Simulation summary

hexagonal GaZnAu (#189), (10-10) face, 18.8 Å film | GGA-PBEsol | calculated band gap 0.00 eV
SnSrP, film, in (001) orientation,, about 9 Å thick (on the ordered crystal's own axes), with Si for the outermost Sn | GGA-PBEsol | calculated band gap 0.00 eV
wurtzite magnesium telluride, (10-10) face, 7.9 Å film | HSE06@PBE | calculated band gap 3.31 eV [experiment: bulk MgTe (β, wurtzite, P63mc): band gap 3.49 eV (direct)]
rhombohedral Al4Ti (#166), (11-20) face, 8.8 Å film | GGA-PBE | calculated band gap 0.00 eV
monoclinic GaIn3Se4 (#11), nanosheet, 2 layers | HSE06@PBE | calculated band gap 1.75 eV
Ag2In3, (0001) film, about 12 Å thick, with Al for the outermost In | GGA-PBEsol | calculated band gap 0.00 eV
InScGaAlO6 (R3) | GGA-PBE | calculated band gap 3.41 eV
monoclinic RuIrSe4 (#14) | HSE03 | calculated band gap 0.00 eV
rhombohedral NbTaLiNaO6 (#146) | HSE06@PBE | calculated band gap 5.09 eV
tetragonal In2GaPAs2 (#119), (100) face, 6.3 Å film | revPBE+D3 | calculated band gap 0.50 eV
chalcopyrite AgGaS2 (I-42d) | HSE06@PBE | calculated band gap 2.17 eV [experiment: band gap 2.76 eV (chalcopyrite)]
β-indium(II) selenide | HSE06@PBE | calculated band gap 0.98 eV [experiment: band gap 1.27 eV (300 K, optical absorption)]
aluminium nitride (AlN), (11-20) face, 7.8 Å film | HSE | calculated band gap 3.89 eV [experiment: bulk AlN (wurtzite, P63mc): band gap 6.2 eV (300 K, direct)]
zincblende gallium mononitride, (110) face, 4.8 Å film | HSE06@PBE | calculated band gap 2.28 eV [experiment: bulk GaN (F-43m): band gap 3.28 eV]
α-anhydrous magnesium sulfate | r²SCAN | calculated band gap 6.60 eV
InGaPAs (Cm), (010) surface, 6.2 Å film | GGA-PBE | calculated band gap 0.53 eV